AuCoF6Tl2 (space group P-1)
functional: PBE+U
mean atomic volume: 17.3 Å³ per atom

BiSbTe3 (space group R3m), -4.5% uniaxial strain along [11-20]
functional: SevenNet-0+D3(BJ) (machine-learned potential)
mean atomic volume: 32.0 Å³ per atom

Re2S4Se2V, 2D sheet
functional: DFT-PBE
density of electronic states g(E) within roughly 0.2 eV on either side of the Fermi level: 0.391 states/eV per atom

WC-type chromium monocarbide, biaxial ε∥ = -1%, (0001) plane
functional: DFT-PBEsol
unit-cell edge length a: 2.645 Å
unit cell dimension c: 2.615 Å
density ρ: 6.705 g/cm^3
average nearest-neighbor distance: 2.011 Å
shortest Cr–neighbor distance in the first coordination shell: 2.011 Å
longest Cr bond length in the first coordination shell: 2.011 Å

C3NbTaV (space group P3m1)
functional: DFT-PBEsol
mean atomic volume: 10.3 Å³ per atom

ordered In0.75Ga0.25P0.5As0.5 (space group Cm), uniaxial strain ε = -1% along [010]
functional: HSE06@PBE
computed band gap: 0.83 eV

Hf2VCN2 (space group Immm)
functional: DFT-PBE
remark: doubtful
mean atomic volume: 11.1 Å³ per atom

N2NbTi (space group C2/m), uniaxial strain ε = +0.75% along [010]
functional: vdW-DF-cx
density of electronic states g(E) within roughly 0.2 eV on either side of the Fermi level: 0.410 states/eV per atom

ordered Zn0.5Hg0.5Se (space group P-4m2)
functional: Stillinger-Weber (force field)
lowest zone-centre optic mode frequency (negative when imaginary): 81.29 1/cm

PtSe8Sn3 (space group P-3m1), biaxial ε∥ = +2%, (0001) plane
functional: rev-vdW-DF2
unit-cell edge length a: 3.924 Å
unit cell dimension c: 22.42 Å
density ρ: 6.570 g/cm^3
average nearest-neighbor distance: 2.717 Å
shortest Se–neighbor distance in the first coordination shell: 2.572 Å
longest Se bond length in the first coordination shell: 2.771 Å

InGaPAs (space group I212121), -1.5% uniaxial strain along [010], other dimensions held
functional: DFT-PBE
strain-induced change in total energy: 1.566 meV per atom
uniaxial stress (tension positive): -1.368 GPa

Nb2O8ScY (space group P1), uniaxial strain ε = -1.5% along [010]
functional: DFT-PBE
unit-cell edge length a: 5.171 Å
unit-cell parameter b: 5.073 Å
unit cell dimension c: 5.387 Å
density ρ: 5.314 g/cm^3
average nearest-neighbor distance: 2.014 Å
shortest Y–neighbor distance in the first coordination shell: 2.190 Å

Bi2Cu2MgO8Sr2 (space group I4/mmm), under 1.5 GPa pressure
functional: PBE+D3(BJ)
volume change: -1.617 %

potassium metal (K) (space group Im-3m), under 3 GPa pressure
functional: DFT-PBE
mean atomic volume: 49.6 Å³ per atom
measured: K (Im-3m) at ambient pressure: volume = 72.23 Å³/atom (78 K, diffraction)

ordered WS1.5Se0.5 (space group P3m1), biaxial ε∥ = -2.4%, (0001) plane
functional: PBE+D3(BJ)
mean atomic volume: 17.3 Å³ per atom

B4 zinc(II) oxide, biaxial ε∥ = -1.5%, (0001) plane
functional: revTPSS
computed minimum direct band gap: 0.664 eV
measured: unstrained ZnO (wurtzite, P63mc): band gap = 3.44 eV (single crystal, 10 K, photoluminescence)

AgCuO (space group Cmme)
functional: DFT (LDA)
remark: doubtful: it relaxed to a cell whose proportions differ from the given one's by over 8%
mean atomic volume: 14.2 Å³ per atom

ordered PbS0.5Se0.5 (space group P4/mmm), uniaxial strain ε = +2% along [001]
functional: LAK
strain-induced change in total energy: 3.624 meV per atom
uniaxial stress (tension positive): 1.914 GPa

GaGeS4Sc (space group I-4m2)
functional: PET-MAD-S 1.6 (machine-learned potential)
mean atomic volume: 19.5 Å³ per atom

anti-NiAs-type niobium mononitride, under 20 GPa pressure
functional: DFT (r2SCAN)
mean atomic volume: 10.3 Å³ per atom
measured: NbN (P63/mmc) at ambient pressure: volume = 10.55 Å³/atom (diffraction)

Mg6S2Se3Te (space group P3m1)
functional: PET-OMAD-S+D3(BJ) (machine-learned potential)
lowest zone-centre optic mode frequency (negative when imaginary): 24.47 1/cm

zirconium(IV) molybdate (ZrMo2O8), 2D sheet, both in-plane lattice constants changed by +1%
functional: DFT (LDA)
effective mass of electrons: 0.61 m_e

In8Te2Se5S, sheet
functional: DFT-PBEsol
computed minimum direct band gap: 1.544 eV

tungsten telluride (WTe2), 2D sheet
functional: DFT (LDA)
CBM depth below vacuum: 3.73 eV